DFT results

xenotime YbPO$_4$ by HSE06 → computed band-gap energy 4.61 eV
CaSiN$_2$ (Ima2) by r2SCANh → atomic volume 12.3 Å³ per atom [experiment: CaSiN2 (Pbca): volume = 12.11 Å³/atom (150 K, diffraction)]
MgNaF$_3$ (Cmcm) by HSE06 → enthalpy of formation -3.34 eV/atom [experiment: MgNaF3 (Pnma): formation enthalpy = -1716 kJ/mol (298 K)]
CoTeO$_4$ (I4$_1$md) by r2SCAN+U+rVV10 → magnetization M 0.00 Bohr magnetons per atom
SrNa$_2$AsH (P4/mbm) by HSE06 → computed minimum vertical gap between the valence and conduction bands 1.05 eV, calculated density 3.20 g/cm^3, energy above the lowest-energy combination of other phases 33 meV/atom
TlCoF6 (P-1) by r2SCAN+U → magnetization M 0.00 Bohr magnetons per atom
Fe$_3$Pb$_2$O$_8$ (C2/m) by r2SCAN → max. atomic moment 3.74 μB, absolute spin polarisation at the Fermi level 56 %
NiZr$_6$Te$_2$ (P-62m) by PBE → atomic volume 21.4 Å³ per atom
LaCsS$_2$ (R3m) by r2SCAN+rVV10 → calculated density 4.30 g/cm^3, energy above the lowest-energy combination of other phases 35 meV/atom, cohesive energy per atom 4.94 eV/atom
AsBrCl4 (P-43m) by r2SCAN+D4 → enthalpy of formation -0.53 eV/atom
FeCaN$_2$ (Pna2$_1$) by r2SCAN → magnetization M 0.00 Bohr magnetons per atom
Ir$_2$RuS$_4$ (C2/m) by r2SCAN (remark: the magnetic order is undecided) → max. atomic moment 0.20 μB, net magnetization 0.00 T, absolute spin polarisation at the Fermi level 0.0 %, energy by which FM order is favored over the best competing order -3.1 meV per magnetic atom
MgLi$_2$SiO$_4$ (I-42m) by r2SCAN → clamped-ion permittivity ε$_∞$ computed with the r2SCAN functional 2.62
Pb$_{12}$Ni$_2$Ca$_3$ (I4/mmm) by r2SCAN → magnetization M 0.00 Bohr magnetons per atom
AlSrSbTe$_4$ (P2/c) by r2SCAN → calculated density 4.86 g/cm^3, energy above the lowest-energy combination of other phases 67 meV/atom, cohesive energy per atom 3.21 eV/atom
CsCl-type ThSb by PBE → enthalpy of formation -0.81 eV/atom
Cu2BrCl (P-4m2) by r2SCAN+rVV10 → calculated density 4.92 g/cm^3, energy above the lowest-energy combination of other phases 19 meV/atom, cohesive energy per atom 3.20 eV/atom
CuLuRaSe$_3$ (C2/m) by r2SCAN → magnetization M 0.00 Bohr magnetons per atom
C$_2$H$_4$O$_2$Se$_2$ (P2$_1$) by r2SCAN+D4 → atomic volume 15.8 Å³ per atom
K$_2$Se$_3$ (Cmc2$_1$) by r2SCAN → calculated density 3.38 g/cm^3, energy above the lowest-energy combination of other phases -30 meV/atom, cohesive energy per atom 2.81 eV/atom [experiment: density = 3.31 g/cm³ (directly measured, not X-ray density)]
InCuZr (F-43m) by PBE → enthalpy of formation -0.24 eV/atom
MoNaCsO$_4$ (Pc) by r2SCANh → enthalpy of formation -2.21 eV/atom
AuNaSb (P6$_3$/mmc) by r2SCAN → calculated density 7.66 g/cm^3, energy above the lowest-energy combination of other phases 89 meV/atom, cohesive energy per atom 2.68 eV/atom, DOS at the Fermi level 0.56 per eV per atom
HfCaF$_6$ (P3) by r2SCAN → magnetization M 0.00 Bohr magnetons per atom